DFT results

## Fe2NiGa in Imma
PBE results
largest local moment: 2.64 Bohr magnetons
magnetisation μ0M: 1.18 T
magnitude of the spin polarisation of the Fermi-level density of states: 8 %
min(E_non-FM) − EFM: 164 meV per magnetic atom
measured: Fe2NiGa (inverse Heusler, Hg2CuTi type, F-43m): saturation moment per atom 1.222 μB (SQUID magnetometry)

## MgSiF6 in P312
G0W0 with the Bethe-Salpeter equation (from r2SCAN) results
remark: estimated for the indirect exciton, with the direct one at 11.99 eV
theoretical optical energy gap from BSE on top of G0W0: 11.82 eV

## TlAlTe2 in I-4m2
PBE results
net magnetization: 0.00 μ_B/atom

## Ho2(BF4)3F3 in Pc
HSE06 results
remark: 4f moments left out
net magnetization: 0.00 μ_B/atom

## Ni2TiTcO6 in R-3
r2SCAN+rVV10 results
mean atomic volume: 10.1 Å^3/atom

## CsSbTeO6 in Imma
r²SCAN results
mean atomic volume: 14.9 Å^3/atom

## CoNi3H in Pm-3m
r²SCAN results
largest local moment: 2.23 Bohr magnetons
magnetisation μ0M: 0.00 T
magnitude of the spin polarisation of the Fermi-level density of states: 0.0 %
min(E_non-FM) − EFM: -27 meV per magnetic atom

## Sr5Cr5O14 in R-3m
r2SCAN+U results
net magnetization: 0.00 μ_B/atom

## Mn(NH3)S in P-1, transition: Néel
PBE+U linear response results
θCW (linear response): -862 K

## MnNi3Ge in P4/nmm
PBE results
formation energy from the elements: -0.20 eV atom⁻¹

## V3O5(OH) in Pmn2_1
r²SCAN results
formation energy from the elements: -2.41 eV atom⁻¹

## CaTh2I6 in C2/m
r2SCAN+rVV10 results
formation energy from the elements: -1.41 eV atom⁻¹

## KMgBrCl2 in P4/mmm
r²SCAN results
theoretical VBM–CBM gap: 4.69 eV

## ZnBe2Cl6 in P-4n2
PBE results
mean atomic volume: 25.3 Å^3/atom

## CrMoO3 in R3c
r2SCAN+U results
largest local moment: 2.36 Bohr magnetons
magnetisation μ0M: 0.00 T
min(E_non-FM) − EFM: -87 meV per magnetic atom

## BeIF in Cmc2_1
HSE06+D3 results
theoretical Eg^dir: 6.13 eV
D_calc: 3.88 g/cm³
energy above the lowest-energy combination of other phases: 28 meV per atom